- LiH (Fm-3m), (001) surface, 10.1 Å film: DFT (PBE) ionization potential (IP) 4.09 eV
- Pt₂NbSi₃ (No. 26), neutral Si monovacancy (V_Si) (next to 1 Nb, 5 Pt and 2 Si), periodic cell with 24 atoms: DFT (PBEsol) mean density of states in a window of roughly ±0.4 eV centred on E_F 0.450 states/eV per atom
- (100)-oriented Al₂NiNb surface (No. 119), 7.6 Å slab: DFT (r2SCAN) mean density of states in a window of roughly ±0.2 eV centred on E_F 0.829 states/eV per atom
- titanium dioxide (TiO₂) (No. 62), (010) surface, 3.8 Å slab: hybrid DFT (HSE06) electron affinity 3.74 eV; vs lab value: TiO2 (phase not stated): electron affinity = 3.9 eV
- WSeTe, neutral Te monovacancy (V_Te) in a sheet, periodic cell with 36 atoms: DFT (r2SCAN) (remark: doubtful) electron affinity 3.84 eV
- In9AlGa2Te3Se9 (P31m): PET-MAD-S 1.6+D3(BJ) (machine-learned potential) heat of formation -0.59 eV atom⁻¹
- β-Y2Si2O7 (C2/m): DFT (PBE) Voigt–Reuss–Hill shear modulus 59.82 GPa, VRH Young's modulus 156.8 GPa, Poisson's ratio (Hill) 0.311, speed of sound (longitudinal, polycrystalline) 7.455 km s⁻¹, S-wave velocity of the polycrystalline material 3.907 km s⁻¹, Debye temperature Θ_D from the average sound velocity 548.7 K; vs lab value: shear modulus = 65 GPa, Young's modulus = 188 GPa (beta (type C), ceramic, 300 K, nanoindentation), Poisson's ratio = 0.32
- ScNi6C2TeS (Pm): DFT (r2SCAN) (remark: doubtful: it includes the strain energy of another functional's geometry) mixing energy relative to ScNi₆C₂Te₂ and ScNi₆C₂S₂ in the Pm structure 5.492 meV atom⁻¹
- ZrMoN2 (P-6m2), neutral Mo-on-Zr antisite, 36-atom cell, from the pure elements: DFT (PBE) (remark: doubtful: it includes the strain energy of another functional's geometry) energy of formation 1.68 eV
- Y2GeI2 (R-3m): PBE+D3(BJ) (remark: doubtful: the gap is so narrow that the bands may be crossed or inverted) theoretical bandgap 0.09 eV
- ZrSeTe, Bi substituting for Te in a sheet, under -2% of biaxial strain in its plane, 8.33% Bi: DFT (PBE) (remark: doubtful) electron work function 4.89 eV
- zinc-blende aluminum phosphide, neutral P-on-Al antisite (P_Al), phosphorus-rich, 54 atoms/cell: PBE+D3(BJ) (remark: doubtful: it includes the strain energy of another functional's geometry) energy of formation 1.70 eV
- keatite (silica), (001) surface, 4.6 Å slab: PBE0@PBE theoretical bandgap 4.39 eV; vs lab value: bulk SiO2 (hexagonal, P3121): band gap = 8.9 eV (direct)
- lutetium fluoride (LuF₃) (No. 164), (112̄0) surface, 3.9 Å slab: DFT (r2SCAN) mean nearest-neighbor separation 2.143 angstrom, film thickness measured between the outermost atomic centers 2.674 angstrom, closest atom–atom distance 2.141 angstrom
- (0001)-oriented AlCo₂Si₂ surface (No. 164), 18.5 Å slab: DFT (r2SCAN) mean density of states in a window of roughly ±0.2 eV centred on E_F 0.274 states/eV per atom
- Na2S (Pnma), (001) surface, 12.5 Å film: RPBE electron affinity 1.83 eV